Calculated properties

Au$_{8}$Cu$_{3}$ [C2/m]; rev-vdW-DF2; mean density of states in a window of roughly ±0.4 eV centred on E$_{F}$: 0.305 states/eV per atom
Pt3Si [C2/m], Ag substituting for Pt (site 2 of 3), 1 in 24; HSE06; substitution energy: 1.1 eV
Ag$_{2}$GeS$_{2}$Te(100) surface [Imm2], 8.3 Å thin film; SG4 (remark: doubtful: it includes the strain energy of another functional's geometry); specific surface energy: 0.2 J/m^2
MgCdZn$_{2}$Se$_{4}$ [I$\bar{4}$2m], Br on the Se site, 1 of 16 replaced; MACE-MPA-0+D3(BJ) (machine-learned potential); substitution energy: 0.0 eV
Al$_{3}$PAs$_{2}$(010) surface [Imm2], 6.0 Å thin film; TPSS; EA: 5.1 eV
SmTlSe$_{2}$ [R$\bar{3}$m]; PBEsol; magnetic moment: 1.3 μB/atom
D022 NbPd$_{3}$ [I4/mmm], Al on the Nb site, 1 of 9 replaced; r2SCAN; length of lattice vector a: 3.906 Å; lattice parameter c: 7.968 Å; ⟨d⟩ from the doped site to its 12 NNs: 2.780 Å; lattice volume change on a per-atom basis: -0.477 %
antifluorite Li$_{2}$O, K on the Li site, 1 of 32 replaced; rev-vdW-DF2; calculated largest energy gap near the Fermi level: 4.902 eV; calculated electronic gap between occupied and empty levels: 4.902 eV; vs experiment: undoped Li2O (Fm-3m): band gap = 8.0 eV
MoVS$_{3}$Se [Pmm2], neutral S on the Se site, 24-atom host supercell, chemical potentials taken from the elemental phases; r²SCAN+D3(BJ); formation energy E$_{f}$: -0.5 eV
TaNbAsP [Cm]; r2SCAN; ΔH$_{f}$: -0.9 eV per atom
LaCo$_{2}$P$_{2}$(100) surface [P4/nmm], 4.0 Å thin film; PBEsol+DMFT; largest long-lived d-shell local moment in the paramagnetic state: 0.622 μ_B; maximum instantaneous local moment of a d shell: 1.515 μ_B; ratio of the quasiparticle effective mass to the band mass: 1.732
Ta$_{2}$O$_{5}$ [Cmmm]; HSE06; calculated largest energy gap near the Fermi level: 3.574 eV; calculated electronic gap between occupied and empty levels: 3.574 eV; vs experiment: Ta2O5 (phase not stated): band gap = 3.9 eV
TiIrGe [Pnma], neutral missing Ir atom, 24-atom host supercell, chemical potentials taken from the elemental phases; r2SCAN; formation energy E$_{f}$: 1.7 eV
tetragonal GeP(110) surface [I4mm], 5.0 Å thin film; LDA (remark: doubtful); mean density of states in a window of roughly ±0.2 eV centred on E$_{F}$: 0.489 states/eV per atom
CaCu$_{6}$O$_{8}$ [Fm$\bar{3}$m], Cl on the O site, 1 of 32 replaced; MACE-MPA-0 (machine-learned potential); substitution energy: 1.5 eV
CaBiS$_{2}$Br(100) surface [C2/m], 13.2 Å thin film; HSE06; EA: 4.1 eV
GdFeO3-type YTiO$_{3}$, Sc on the Y site, 1 of 8 replaced; HSE06 (remark: doubtful: it includes the strain energy of another functional's geometry); substitution energy: 0.6 eV
Hf$_{2}$Zr$_{2}$N$_{3}$ [P$\bar{1}$], O on the N site (next to 2 Hf and 4 Zr), 1 of 12 replaced; r2SCAN; mean density of states in a window of roughly ±0.4 eV centred on E$_{F}$: 0.369 states/eV per atom
α-Po; PET-MAD-S 1.6 (machine-learned potential); cell volume per atom: 37 Å³ per atom; vs experiment: volume = 37.43 Å³/atom (283 K, diffraction)
Ba$_{4}$SiGe(11$\bar{2}$0) surface [R$\bar{3}$m], 13.9 Å thin film; r²SCAN+D3(BJ)+SOC (remark: doubtful: it includes the strain energy of another functional's geometry); specific surface energy: 0.6 J/m^2
MoPd$_{6}$Zn [P4/mmm], neutral missing Zn atom, 32-atom host supercell, chemical potentials taken from the elemental phases; PBEsol; formation energy E$_{f}$: 2.5 eV
Cd$_{3}$ZnS$_{3}$Se(010) surface [Cm], 4.1 Å thin film; HSE06; calculated E$_{g}$^dir: 3.407 eV
HfNiSi(10$\bar{1}$1) surface [R$\bar{3}$m], 7.0 Å thin film; r²SCAN+rVV10; E$_{vac}$ − E$_{F}$: 4.1 eV
HfIrCoAl(110) surface [F$\bar{4}$3m], 4.3 Å thin film; PBEsol; avg. NN distance r$_{NN}$: 2.483 Å; extent of the slab's atomic coordinates along the surface normal: 2.364 Å; minimum nearest-neighbour distance: 2.423 Å